First-principles data

Task: estimate the r2SCAN+D3(BJ)-ATM result for AlCu2GaS4 (I-42m).
Answer: lowest optical phonon frequency at Γ (imaginary shown as negative) 92.62 1/cm, ε∞ (isotropic average) 6.578 and directionally averaged long-wavelength refractive index 2.565

Q: What does PET-OMAD-S (machine-learned potential) give for AlGa3N2Sb2 (Cmm2) (with the lattice vectors of Ga3AlN2As2)?
A: The lowest optical phonon frequency at Γ (imaginary shown as negative) is 44.21 1/cm.

In the lab, MgTe (wurtzite, P63mc) shows a density of 3.85 g/cm³.
Task: estimate the r2SCAN result for MgTe (R3m).
Answer: lattice parameter a 4.573 Å, lattice parameter c 33.56 Å, density ρ 3.736 g/cm³, mean distance to the closest neighbouring atom 2.798 Å, shortest Te–X distance (X in the first shell) 2.796 Å and longest Te bond length in the first coordination shell 2.802 Å

Task: estimate the r2SCAN result for ordered AlAs0.25Sb0.75 (Pmm2) (remark: doubtful).
Answer: reciprocal of the direction-averaged inverse hole effective mass 0.222 m_e

Q: What does rSCAN give for CoLa2NiSe6 (R-3)?
A: The mean density of states in a window of roughly ±0.4 eV centred on EF is 0.517 states/eV per atom.

Task: estimate the r2SCAN result for Sr3AsClBr2 (P4/mmm) (remark: without LO-TO splitting).
Answer: highest optical phonon frequency at Γ 166 1/cm

Q: What does PBEsol give for scheelite GeHfO4 (biaxially strained by -1.2% in the (001) plane)?
A: The lowest optical phonon frequency at Γ (imaginary shown as negative) is 140.0 1/cm, the ε∞ (isotropic average) is 4.722, the directionally averaged long-wavelength refractive index is 2.173 and the birefringence n∥ − n⊥ relative to the optic axis is -0.053.

Q: What does GFN1-xTB (tight binding) give for CSi7 (Cm)?
A: The calculated Eg is 0.00 eV.

Task: estimate the LDA result for Nb2ReS8Zr (P3m1) (remark: doubtful).
Answer: magnetic moment per atom 0.00 μ_B/atom

Q: What does AFQMC give for H2NNa (Pmmn)?
A: The E_coh per atom is 3.067 eV atom⁻¹.

Q: What does r2SCAN+SOC give for AgCoIrNi (Pmm2)?
A: The magnetic moment per atom is 0.89 μ_B/atom.

Experiment gives O2Si (P42/mnm) an optical gap of 8.75 eV (single crystal, 290 K, optical absorption threshold).
Q: What does WC give for rutile-type O2Si?
A: The calculated direct gap Eg,dir is 5.127 eV.

Q: What does HSEsol give for Zr2CuGe (P4/mmm) (on the lattice of Ti2CuGe)?
A: The mean density of states in a window of roughly ±0.2 eV centred on EF is 0.436 states/eV per atom.

Q: What does r2SCAN give for Ga2Te5 (I4/m) (uniaxially strained by -1.2% along [001])?
A: The V/N is 32.6 Å³/atom.

Task: estimate the r2SCAN result for AlGa3N3P (P3m1) (remark: doubtful).
Answer: e-ph resistivity at 300 K (I ∥ ab) 32.38 uOhm cm, 300 K lattice-scattering resistivity along c 38.02 uOhm cm, EPC constant λ 0.149 and 300 K electron mean free path 47.34 nm

Task: estimate the HSE06 result for BaLaP2Pd2 (P-3m1) (3 GPa).
Answer: calculated Eg 0.00 eV

Q: What does mBEEF give for NbPd (P4/mmm)?
A: The mean density of states in a window of roughly ±0.2 eV centred on EF is 0.728 states/eV per atom and the average Fermi velocity is 5.579 10⁵ m/s.

Q: What does DD-r2SCANH give for CsNa2S2SbSe2 (Fmm2)?
A: The calculated Eg is 3.93 eV.

Q: What does PET-OMat-S (machine-learned potential) give for CdHg2Se5Zn2 (I-4m2) (biaxially strained by +2% in the (001) plane)?
A: The V/N is 28.0 Å³/atom.

Task: estimate the MACE-MPA-0 (machine-learned potential) result for CuIr3Y2 (R-3m) (remark: without LO-TO splitting).
Answer: highest optical phonon frequency at Γ 228 1/cm

Task: estimate the optB88-vdW result for TiGe (Cmcm).
Answer: V/N 16.5 Å³/atom

Q: What does PBEsol give for AgCsF6Pb (P312)?
A: The arithmetic mean of the Voigt and Reuss shear moduli is 5.71 GPa, the VRH Young's modulus is 15.65 GPa, the C11 is 34.46 GPa, the C12 is 25.95 GPa and the C13 is 14.14 GPa.

Task: estimate the PET-OMat-S (machine-learned potential) result for cubic Ca2Ge (biaxially strained by -1.5% in the (001) plane).
Answer: E_strain 3.746 meV atom⁻¹ and mean biaxial stress (tension positive) -1.277 GPa

Task: estimate the PET-OMAD-S (machine-learned potential) result for C2Lu4SbSn (P-6m2).
Answer: bulk elastic modulus 84 GPa